CuZnO₂ (space group P-4m2) by PBE -> volume 12.1 Å³ per atom
HfTiO₂S₂ (space group Cmmm) by PBE+U -> volume 15.9 Å³ per atom
In4S5Se (space group C2), at 1 GPa by CHGNet 0.3.0+D3(BJ) (machine-learned potential) (remark: doubtful: it relaxed to a cell whose proportions differ from the given one's by over 8%) -> volume 22.4 Å³ per atom
HgCdTe₂ (space group P-4m2) by PBE -> volume 36.6 Å³ per atom
AsGaS2Te (space group Imm2) by PBEsol -> volume 26.3 Å³ per atom
LiAg₃ (space group I4/mmm) by r²SCAN -> volume 16.5 Å³ per atom
W₂MoN₃ (space group R32), R32 ordered phase, 58% dissimilar pairs by MACE-MPA-0 (machine-learned potential) -> volume 9.9 Å³ per atom
gahnite (zinc aluminate), uniaxially strained by +2.25% along [111] by rigid-ion Morse (force field) -> volume 9.4 Å³ per atom; vs experiment: unstrained ZnAl2O4 (Fd-3m): volume = 9.44 Å³/atom (diffraction)
NiRuAl₅ (space group R3m) by PBEsol -> volume 14.4 Å³ per atom
In₂PSb (space group P-4m2) by PET-OMat-S (machine-learned potential) -> volume 31.3 Å³ per atom
HgZnSe₂ (space group P3m1) by PBE -> volume 27.1 Å³ per atom
rock salt scandium monosulphide (space group Fm-3m), +2% (001) biaxial strain by PBEsol -> volume 17.7 Å³ per atom; vs experiment: unstrained ScS (Fm-3m): volume = 17.23 Å³/atom (diffraction)
Ga₂Al₃As₅ (space group I-4m2) by GFN1-xTB (tight binding) -> volume 22.6 Å³ per atom
Ge₃SiO₈ (space group C2/m) by PET-OMAD-S (machine-learned potential) -> volume 9.0 Å³ per atom
α-HGaO2 (space group Pnma), -0.75% uniaxial strain along [010] by MACE-MPA-0 (machine-learned potential) -> volume 8.5 Å³ per atom; vs experiment: unstrained HGaO2 (Pnma): volume = 8.22 Å³/atom (293 K, diffraction)
HfZr₂TiN₄ (space group Pmm2), -1% (001) biaxial strain by PET-MAD-S 1.6 (machine-learned potential) -> volume 11.1 Å³ per atom
wurtzite AlN (space group P63mc), -1.6% uniaxial strain along [0001] by PBE -> volume 10.6 Å³ per atom; vs experiment: unstrained AlN (P63mc): volume = 10.43 Å³/atom (diffraction)
AlB₃N₄ (space group P-6m2), under an applied pressure of 8 GPa by PBE+D3(BJ) -> volume 8.8 Å³ per atom
AlB2 (space group P6/mmm) by PBE -> volume 8.6 Å³ per atom
Li₂Ga (space group Cmcm), +1.5% (010) biaxial strain by PET-OMat-S (machine-learned potential) -> volume 15.8 Å³ per atom; vs experiment: unstrained Li2Ga (Cmcm): volume = 15.83 Å³/atom (diffraction)
ThNi2Ge2 (space group P4/nmm) by PBEsol -> volume 16.2 Å³ per atom
Mg₄Mn₁₂CdGa₁₂ (space group I-43m) by PBE -> volume 15.4 Å³ per atom
Cu₂PbO₂ (space group C2/c) by PBE -> volume 15.8 Å³ per atom; vs experiment: volume = 15.08 Å³/atom (diffraction)
Mn₂STe (space group P3m1) by optB88-vdW -> volume 19.8 Å³ per atom
IrMn (space group P4/mmm) by SCAN -> volume 12.9 Å³ per atom; vs experiment: volume = 13.53 Å³/atom (diffraction)
CuAu-ordered GaAlN₂, -2% (001) biaxial strain by RPBE -> volume 11.2 Å³ per atom
AgCu₃Mn₂F₁₂ (space group Cmmm) by PBE+U -> volume 12.9 Å³ per atom
GaAlNP (space group Pmm2), -2% (001) biaxial strain by SevenNet-l3i5 (machine-learned potential) -> volume 15.0 Å³ per atom
MoP (molybdenum monophosphide) (space group P6₃/mmc) by PBEsol -> volume 14.2 Å³ per atom; vs experiment: MoP (P-6m2): volume = 14.35 Å³/atom (diffraction)
SnGe7 (space group P3m1) by GFN1-xTB (tight binding) -> volume 25.2 Å³ per atom
cubic perovskite lead titanium oxide by AM05 -> volume 12.0 Å³ per atom; vs experiment: PbTiO3 (P4mm): volume = 12.66 Å³/atom (90 K, diffraction)
Ti₂V (space group P-6m2) by PW91 -> volume 16.0 Å³ per atom